YTlGeI₆ (space group P312, no. 149) by LDA → mean atomic volume 38.9 Å³ per atom
Nb₃Co (space group Fm-3m, no. 225) by r2SCAN → mean atomic volume 15.9 Å³ per atom
Zn₄SSe₂Te (space group I-42m, no. 121), [001] axis strained uniaxially by -1% by HSE06 → mean atomic volume 23.6 Å³ per atom
γ-InSe (space group R3m), -1.2% biaxial strain in the (0001) plane by LDA → mean atomic volume 27.8 Å³ per atom
PdC₂ (space group Pa-3, no. 205) by r2SCAN → mean atomic volume 10.3 Å³ per atom
MnAl (space group P4/mmm), at 10 GPa by PBEsol → mean atomic volume 11.7 Å³ per atom
In₂Ga₂PAs₃ (space group P3m1, no. 156), at a pressure of 6 GPa by HSE06 → mean atomic volume 23.1 Å³ per atom
AuCrO₂ (space group Cmcm, no. 63) by SOGGA → mean atomic volume 11.5 Å³ per atom
Pt₆MgAl (space group Fm-3m, no. 225) by r2SCAN-L → mean atomic volume 15.2 Å³ per atom
Li3Sb (space group Fm-3m) by TM → mean atomic volume 16.7 Å³ per atom [experimental value: volume = 17.64 Å³/atom (diffraction)]
La2Ag2O5 (space group C2/m), at 4 GPa by HSE12s → mean atomic volume 14.5 Å³ per atom
HfS₂ (space group Pbca, no. 61) by r2SCAN → mean atomic volume 19.6 Å³ per atom
WMo₂S₄Te₂ (space group Cm, no. 8) by rVV10 → mean atomic volume 21.2 Å³ per atom
MgTiCuZn (space group F-43m, no. 216), at a pressure of 15 GPa by PBEsol → mean atomic volume 13.2 Å³ per atom
PdP₂O₆ (space group Pmna, no. 53), [100] axis strained uniaxially by -1.5% by HSE06 → mean atomic volume 14.2 Å³ per atom [experimental value: unstrained PdP2O6 (Pmna): volume = 13.41 Å³/atom (diffraction)]
Na2ThSb2 (space group P-3m1) by r2SCAN → mean atomic volume 31.7 Å³ per atom
Pd₅Sn (space group C2/m, no. 12) by HSE12s → mean atomic volume 15.5 Å³ per atom
ScAlO₃ (space group R3c, no. 161) by PBEsol → mean atomic volume 9.8 Å³ per atom [experimental value: ScAlO3 (Pnma): volume = 9.30 Å³/atom (diffraction)]
AgBSe₂ (space group C2/m, no. 12) by r2SCAN → mean atomic volume 20.4 Å³ per atom
TaWMo₄ (space group Cmmm, no. 65), -3% biaxial strain parallel to (010) by PBEsol → mean atomic volume 15.1 Å³ per atom
scheelite-type ScVO₄ (space group I4₁/a, no. 88), -1.5% biaxial strain parallel to (001) by PBEsol → mean atomic volume 10.1 Å³ per atom [experimental value: unstrained ScVO4 (I41/amd): volume = 11.79 Å³/atom (296 K, diffraction)]
AgCuAl (space group I4mm, no. 107) by r2SCAN (remark: doubtful: it relaxed to a cell whose proportions differ from the given one's by over 8%) → mean atomic volume 14.3 Å³ per atom
ScInN₂ (space group Pmmn, no. 59), [001] axis strained uniaxially by -2% by PET-OMAD-S (machine-learned potential) → mean atomic volume 11.7 Å³ per atom
La₂Y₂PSbBi₂ (space group P2/m, no. 10), -2.4% biaxial strain parallel to (100) by LDA → mean atomic volume 28.8 Å³ per atom
Ba₃HfTiSnO₉ (space group P3m1, no. 156) by r2SCAN → mean atomic volume 13.8 Å³ per atom
Ta₃Ge₂Si₄ (space group C222, no. 21) by r2SCAN → mean atomic volume 14.9 Å³ per atom
Hf₂NS (space group P6₃/mmc, no. 194) by SOGGA → mean atomic volume 13.8 Å³ per atom
GaCl₂I (space group C2/m, no. 12), at a pressure of 4.5 GPa by r2SCAN+D3(BJ) → mean atomic volume 26.7 Å³ per atom
YScCTe (space group P-6m2, no. 187) by LDA → mean atomic volume 19.0 Å³ per atom
CaPt3Ga4 (space group P4/mmm) by PBEsol → mean atomic volume 18.2 Å³ per atom
litharge (PbO), -1.5% biaxial strain parallel to (110) by r2SCAN+rVV10 → mean atomic volume 19.3 Å³ per atom [experimental value: unstrained PbO (P4/nmm): volume = 19.64 Å³/atom (diffraction)]
Al₂Ga₃P₃Se₃ (space group Pm, no. 6) by HSE06 → mean atomic volume 22.5 Å³ per atom